At the optB88-vdW level, AlGa2As3 (space group No. 44) shows a calculated band gap of 0.8 eV.

At the vdW-DF level, LaSn2Pb (space group P4/mmm) shows a calculated band gap of 0.0 eV.

According to HSE, the (110) surface of zinc-blende AlP (space group F-43m) (11.6 Å film) has a calculated band gap of 1.9 eV. As measured, bulk AlP (F-43m) has a band gap of 2.45 eV (300 K, indirect absorption edge).

According to HSE06@PBE, the (111) surface of Na2O (space group Fm-3m) (9.6 Å film) has a calculated band gap of 3.0 eV.

At the HSEsol level, tungsten trisulfide (space group No. 221) shows a calculated band gap of 0.0 eV.

According to GGA-PBEsol, SnLi4Ge3N4O4 (space group No. 1) has a calculated band gap of 2.7 eV.

According to optB88-vdW, aluminum monoxycarbide (space group No. 187) has a calculated band gap of 1.9 eV.

According to GGA-PBEsol, defect chalcopyrite cadmium gallium selenide has a calculated band gap of 1.4 eV. Experiment gives it a band gap of 2.43 eV (single crystal, photoelectric measurements).

According to PBE+D3(BJ)+SOC, a (110)-oriented film of lithium iodide (about 11 Å thick, with Br for the outermost I) has a calculated band gap of 3.3 eV.

At the WC level, a (110)-oriented film of mercury selenide (about 9 Å thick, with Te for the outermost Se) shows a calculated band gap of 0.5 eV.

According to HSE, Sn8Se3S5 (space group No. 8) has a calculated band gap of 1.2 eV.

According to revPBE, the (111) surface of In3La (space group No. 221) (10.8 Å film) has a calculated band gap of 0.0 eV. In the lab, bulk In3La (Pm-3m) shows a band gap of 0 eV (a metal, no gap).

According to rSCAN, the (110) surface of zinc-blende MgSe (space group F-43m) (8.4 Å film) has a calculated band gap of 3.4 eV. In the lab, bulk MgSe (zincblende, F-43m) shows a band gap of 4.0 eV.

According to r²SCAN+rVV10, a two-dimensional (2D) nanosheet of SnTiSe4 (space group No. 12) (1 layer) has a calculated band gap of 0.0 eV.

According to HSE06@PBE, GaBP2 (space group R3m) has a calculated band gap of 1.1 eV.

According to GGA-PBE, the (100) surface of BiMgK (space group No. 129) (9.7 Å film) has a calculated band gap of 0.5 eV. In experiments on bulk BiMgK (P4/nmm), the band gap is 0.02 eV (single crystal, 5.2 K, scanning tunnelling spectroscopy).

According to HSEsol, Ge3SnSi2N8 (space group No. 5) has a calculated band gap of 3.3 eV.

At the LDA level, dicobalt silicide (space group No. 62) shows a calculated band gap of 0.0 eV. As measured, it has a band gap of 0 eV (metallic, no gap).

At the GGA-PBE level, the (001) surface of germanium (14.4 Å film, hydrogen-capped) shows a calculated band gap of 0.6 eV.

According to HSE, anatase-type zirconia has a calculated band gap of 5.5 eV. As measured, ZrO2 (phase not stated) has a band gap of 5.8 eV (indirect).

According to LDA (VWN), ZnTe (space group F-43m) has a calculated band gap of 1.1 eV. In experiments on it, the band gap is 2.25 eV (cubic, 300 K).

According to HSEsol, the (110) surface of chalcopyrite cadmium germanium arsenide (8.4 Å film) has a calculated band gap of 1.2 eV. Experiment gives bulk CdGeAs2 (I-42d) a band gap of 0.57 eV.

At the HSE06@PBE level, a sheet of BiSbSeTe2 (space group C2/m) (3 layers) shows a calculated band gap of 0.5 eV.

According to HSE06@PBE, SnSi3 (space group R3m) has a calculated band gap of 0.7 eV.